Simulation summary

Compound	Symmetry	Case	experimental value	Method	Remark	Result
LuNbO4	I41/amd	-	-	r2SCAN	-	reciprocal of the direction-averaged inverse hole effective mass 1.485 m_0; median optical transition energy 8.750 eV
D022 tantalum trialuminide	-	-	-	PBEsol	-	density of states N(E) averaged over approximately E_F ± 0.4 eV 0.191 states/eV per atom
spinel zinc gallium oxide	-	boron atom occupying a zinc lattice site, 1-in-8 replacement	-	r2SCAN	-	a 8.293 angstrom; mean distance between the dopant and its 4 nearest neighbours 1.574 angstrom; volumetric strain based on volume per atom -1.246 %
Ruddlesden–Popper O7Sr3Ti2	I4/mmm, #139	silver atom occupying a titanium lattice site, 10% Ag doping	-	r2SCAN	-	maximum atom-resolved spin moment 0.381 μ_B
cadmium metastannate	Pnma, #62	bismuth atom occupying a tin lattice site, 25% Bi doping	undoped CdSnO3 (Pnma): band gap = 3.0 eV (powder)	HSE06	-	calculated largest energy gap near the Fermi level 1.226 eV; calculated HOMO-LUMO energy gap ΔE_HL 0.000 eV
AuLa5Sn2	Pbam, #55	antimony atom occupying a tin lattice site, 1-in-8 replacement	-	PBEsol	-	density of states N(E) averaged over approximately E_F ± 0.4 eV 1.053 states/eV per atom
Pb4S4SeSn	Cm, #8	neutral sulfur self-interstitial, 30-atom supercell, elemental reference states	-	HSE06	doubtful: it includes the strain energy of another functional's geometry	formation enthalpy 1.3 eV
Al2BaMg5	Immm, #71	zinc atom occupying an aluminum lattice site, 1-in-16 replacement	-	PET-OMAD-S (machine-learned potential)	-	ΔE_sub -0.1 eV
MoPdTi2	P4/mmm, #123	vanadium atom occupying a molybdenum lattice site, 1-in-8 replacement	-	PBEsol	-	ΔE_sub 0.3 eV
Ge2InNaO6	C2/c, #15	-	-	HSE06	-	calculated largest energy gap near the Fermi level 4.392 eV; calculated HOMO-LUMO energy gap ΔE_HL 4.392 eV
Cl4HNa5	I4/mmm, #139	(100) face, 7.8 Å slab	-	SevenNet-l3i5 (machine-learned potential)	-	surface formation energy 0.3 J m⁻²
ordered Ga2SiSe0.5S0.5	I-4, #82	-	-	PBEsol	doubtful	reciprocal of the direction-averaged inverse hole effective mass 0.191 m_0
Al2La5Sn	I4/mcm, #140	neutral lanthanum-site vacancy (14-fold site), supercell of 32 atoms	-	r2SCAN+SOC	-	density of states N(E) averaged over approximately E_F ± 0.4 eV 0.999 states/eV per atom
AlCNbZr	P-3m1, #164	-	-	MACE-MPA-0 (machine-learned potential)	-	elastic stiffness constant C44 90.98 GPa; Poisson's ratio (Voigt–Reuss–Hill average) 0.247; longitudinal wave speed c_L in a polycrystal 6.559 km s⁻¹; transverse acoustic velocity v_T in polycrystalline form 3.802 km s⁻¹; θ_D from elastic constants 499.2 K
Al2AuTi3	Cmmm, #65	-	-	SCAN+rVV10	doubtful: it includes the strain energy of another functional's geometry	ΔE_f -0.6 eV/atom
Sc2Ga5Al	Pbam	neutral Ga-on-Al antisite, 32-atom cell, from the pure elements	-	N12	doubtful: it includes the strain energy of another functional's geometry	formation enthalpy -0.2 eV
BiInOSc4	P21/m, #11	tantalum atom occupying a scandium lattice site (site 1 of 3), 1-in-16 replacement	-	r2SCAN	-	ΔE_sub 2.8 eV
AgHfZn	-	(10-10) slab, ~13 Å thick, indexed on the ordered crystal's axes, outermost Ag replaced by Cu	-	HSE06	-	density of states N(E) averaged over approximately E_F ± 0.2 eV 0.619 states/eV per atom
In2Zn4Zr3	C2/m, #12	-	-	PET-OMat-S (machine-learned potential)	-	G_Hill 61.82 GPa; Young's modulus E in the Hill approximation 152.4 GPa; Poisson's ratio (Voigt–Reuss–Hill average) 0.233; longitudinal wave speed c_L in a polycrystal 4.895 km s⁻¹; transverse acoustic velocity v_T in polycrystalline form 2.889 km s⁻¹; θ_D from elastic constants 356.8 K
LiNa2S4Ta	P-42m, #111	molybdenum atom occupying a tantalum lattice site, 1-in-4 replacement	-	MACE-MPA-0 (machine-learned potential)	-	ΔE_sub 2.2 eV
PbB2O3F2	P31m	neutral Cu interstitial, 24-atom cell	-	HSE06	-	calculated largest energy gap near the Fermi level 3.598 eV; calculated HOMO-LUMO energy gap ΔE_HL 0.421 eV; net μ_spin per cell 1 μ_B; maximum atom-resolved spin moment 0.335 μ_B
Bi2Ge2Te5	R3m, #160	zinc atom occupying a bismuth lattice site (site 2 of 2), 1-in-8 replacement	-	rVV10	-	calculated largest energy gap near the Fermi level 0.395 eV; calculated HOMO-LUMO energy gap ΔE_HL 0.000 eV
ErMn2Si2	I4/mmm, #139	(100) face, 3.8 Å slab	-	r2SCAN	-	work function 4.1 eV
ordered Hg0.5Zn0.5Se0.5Te0.5	R3m, #160	neutral mercury-site vacancy (next to 3 Se and 1 Te), 32-atom supercell, elemental reference states	-	AM05	doubtful: it includes the strain energy of another functional's geometry	formation enthalpy 2.1 eV